Formula	Symmetry	Case	Functional	Remark	Result	measured
L10 MnGa	P4/mmm, #123	opposite spins on successive (001) layers	PBEsol	-	DOS within ~0.4 eV of E_F 0.624 states/eV per atom; largest on-site spin moment 2.386 μB; energy difference ΔE with respect to the ferromagnetically initialised state 41.15 meV per Mn atom	-
trigonal W3TiS5Se3	P3m1, #156	-	optB88-vdW	-	DOS within ~0.4 eV of E_F 0.188 states/eV per atom	-
β-Fe2PO5	I4_1/amd, #141	pressure: 10 GPa	PBEsol	-	DOS within ~0.4 eV of E_F 0.513 states/eV per atom; largest on-site spin moment 3.643 μB	Fe2PO5 (Pnma) at ambient pressure: ordered moment = 4.22 μB (for Fe, the larger of two iron sites, at 12.1 K)
TiTaNb5N7	I4mm	-	PBEsol	-	DOS within ~0.4 eV of E_F 0.445 states/eV per atom	-
Ti2Nb3ZrN6	P3m1	-	LAK	-	DOS within ~0.4 eV of E_F 0.396 states/eV per atom	-
trigonal TaSi5C6	P3m1, #156	-	PBEsol	-	DOS within ~0.4 eV of E_F 0.216 states/eV per atom	-
tetragonal SnGePb14	P-42m, #111	-	PBE	-	DOS within ~0.4 eV of E_F 0.336 states/eV per atom	-
orthorhombic TaW2MoSe8	Pmm2, #25	(010) biaxial strain, ε = -1%	LDA	doubtful	DOS within ~0.4 eV of E_F 0.269 states/eV per atom	-
tetragonal Fe7Co4Ni3	P4/mmm, #123	-2.25% axial strain in the [001] direction	r2SCAN	-	DOS within ~0.4 eV of E_F 0.769 states/eV per atom; spin polarization P close to the Fermi level -66.31 %; largest on-site spin moment 3.041 μB	-
orthorhombic Ti3Rh5	Pbam, #55	strained +1.12% in shear between [100] and [001]	r2SCAN	-	DOS within ~0.4 eV of E_F 0.484 states/eV per atom; energy relative to the unstrained structure 0.588 meV/atom; σ_shear 1.151 GPa	-
tetragonal PtMnSb	I-4m2, #119	-	PBE	not the ground state	DOS within ~0.4 eV of E_F 0.486 states/eV per atom; largest on-site spin moment 3.965 μB	PtMnSb (F-43m): ordered moment = 4.02 μB (for Mn, the spin part alone, by x-ray magnetic circular dichroism)
trigonal WNb3S7Se	P3m1, #156	+1% biaxial (0001) strain at constant perpendicular cell length	PBE+D3(BJ)	doubtful	DOS within ~0.4 eV of E_F 0.533 states/eV per atom	-
rhombohedral CoPdSi4	R-3m, #166	uniaxially strained by -3% along [0001], zero transverse strain	PBEsol	doubtful: the average over energy may be far from the value at the Fermi level itself, and can even change the other way	DOS within ~0.4 eV of E_F 0.209 states/eV per atom	-
Sn	Pm-3m	-	r2SCAN+D3(BJ)	-	DOS within ~0.4 eV of E_F 0.522 states/eV per atom	-
monoclinic Sn3Si5	Cm, #8	-2.4% axial strain in the [100] direction	LDA	doubtful	DOS within ~0.4 eV of E_F 0.117 states/eV per atom	-
trigonal Nb6WC2As5	P3m1, #156	-	PBEsol	-	DOS within ~0.4 eV of E_F 0.387 states/eV per atom	-